DFT results

We ran r²SCAN on Zr54Os17 in Immm and found that its shear modulus G is 33 GPa and its Young's modulus E is 91 GPa.
When Re₂Fe₂Ca₃O₁₂ in P1 is calculated with r²SCAN, the shear modulus G is 77 GPa and the Young's modulus E is 198 GPa.
When Lu₄GeSe₃ in I4/mmm is calculated with r2SCAN+rVV10, the shear modulus G is 57 GPa and the Young's modulus E is 140 GPa.
We ran r²SCAN on GaAl2N3 in Cm and found that its shear modulus G is 126 GPa and its Young's modulus E is 313 GPa.
We ran r2SCAN+U on NiMnV4O12 in C2 and found that its shear modulus G is 32 GPa and its Young's modulus E is 82 GPa.
We ran r2SCAN+rVV10 on Bi₃Sr₅ in P6₃/mcm and found that its shear modulus G is 22 GPa and its Young's modulus E is 53 GPa.
We ran r²SCAN on CuTa₂ in P4/nmm and found that its shear modulus G is 67 GPa and its Young's modulus E is 180 GPa.
When Cs₃Te₂₂ in I4/m is calculated with r2SCAN+rVV10, the shear modulus G is 10 GPa and the Young's modulus E is 27 GPa.
When orpiment (As2S3) in P21/c is calculated with r2SCAN+rVV10, the shear modulus G is 14 GPa and the Young's modulus E is 34 GPa. Measurements on As2S3 (amorphous) find a shear modulus of 6 GPa and a Young's modulus of 15.9 GPa (298 K).
When C49-titanium disilicide is calculated with LDA, the shear modulus G is 122 GPa and the Young's modulus E is 286 GPa. In experiments on TiSi2 (C49, Cmcm), the Young's modulus is 142 GPa (film, wafer curvature). In experiments on TiSi2 (Fddd), the shear modulus is 116.9 GPa (single crystal, Hill average of Nakamura's measured elastic constants).
We ran r²SCAN on In₃Mg₂Dy in Cmmm and found that its shear modulus G is 37 GPa and its Young's modulus E is 91 GPa.
We ran r2SCAN+rVV10 on ScSbTe₃ in R3m and found that its shear modulus G is 21 GPa and its Young's modulus E is 53 GPa.
We ran r2SCAN+rVV10 on CdAg₂GeS₄ in I4̄ and found that its shear modulus G is 12 GPa and its Young's modulus E is 35 GPa.
When TaNb5C4 in C2/m is calculated with r2SCAN+rVV10, the shear modulus G is 142 GPa and the Young's modulus E is 360 GPa.
When Ta₂MnTe₆ in C2/m is calculated with r2SCAN+rVV10, the shear modulus G is 19 GPa and the Young's modulus E is 49 GPa.
We ran r²SCAN on Sr₂LiO₂Cl in R3̄m and found that its shear modulus G is 19 GPa and its Young's modulus E is 51 GPa.
When Fe₂Ba₃O₆ in P2₁/c is calculated with r²SCAN, the shear modulus G is 34 GPa and the Young's modulus E is 79 GPa.
We ran r²SCAN on K₂SiAs₂ in Ibam and found that its shear modulus G is 12 GPa and its Young's modulus E is 31 GPa.
We ran r²SCAN on Sn₄Mg₄La₃ in Immm and found that its shear modulus G is 27 GPa and its Young's modulus E is 69 GPa.
When IrSc₃C₄ in C2/m is calculated with r²SCAN, the shear modulus G is 132 GPa and the Young's modulus E is 325 GPa.
We ran r²SCAN on HoCoC in P42/mmc and found that its shear modulus G is 69 GPa and its Young's modulus E is 178 GPa.
When Ba₄Au₇BF₃₂ in P1 is calculated with r²SCAN, the shear modulus G is 12 GPa and the Young's modulus E is 31 GPa.
When PbGeB₂O₆ in R3̄ is calculated with r2SCAN+rVV10, the shear modulus G is 62 GPa and the Young's modulus E is 161 GPa.
When CrCu₃Se₄ in P4̄3m is calculated with r²SCAN, the shear modulus G is 18 GPa and the Young's modulus E is 47 GPa.